Q: What does HSE06 hybrid DFT give for Ca2GeAs2 in Cmc21?
A: The theoretical smallest direct gap is 0.913 eV.

Task: estimate the r2SCAN meta-GGA result for Na3Sc3Ga2N6 in P-6 (+1.6% biaxial strain in the (0001) plane).
Answer: perpendicular strain ε⊥ along the (0001) normal -0.721 %

Task: estimate the PET-OMat-S (machine-learned potential) result for CaCoC in P4/nmm.
Answer: lowest zone-centre optic mode frequency (negative when imaginary) 123.5 cm⁻¹

Task: estimate the PET-OMat-S (machine-learned potential) result for Sn2Te in P63/mmc.
Answer: C44 26.83 GPa and νH 0.369

Task: estimate the revTPSS result for Fe2AgSe2 in I4/mmm.
Answer: mean atomic volume 17 Å³/atom

Task: estimate the SCAN result for Pb2SnTiO6 in R3m.
Answer: theoretical band gap 3.0 eV

Task: estimate the r2SCAN meta-GGA result for Cr2Ru3Ga in P4/mmm.
Answer: net spin moment 0.6 Bohr magnetons per atom

Q: What does r2SCAN+D3(BJ) give for phosphorus in Immm (at 4 GPa)?
A: The mean atomic volume is 14 Å³/atom.
As measured, P (Cmce) at ambient pressure has a volume of 19.03 Å³/atom (293 K, diffraction).

Task: estimate the DFT (PBEsol) result for AuNiP in P4/nmm.
Answer: theoretical band gap 0.0 eV

Task: estimate the r2SCAN+D3(BJ) result for Mo2SSe3 in Pmn21.
Answer: mean atomic volume 20 Å³/atom

Q: What does PBEsol0 give for Rb2PdH6 in Fm-3m?
A: The theoretical smallest direct gap is 5.199 eV, the Voigt–Reuss–Hill shear modulus is 7.59 GPa, the Hill-averaged Young's modulus is 19.57 GPa, the C11 is 25.39 GPa, the C12 is 10.55 GPa and the C44 is 7.70 GPa.

Task: estimate the PET-OMat-S (machine-learned potential) result for Cr3Ir13 in Amm2.
Answer: mean atomic volume 14 Å³/atom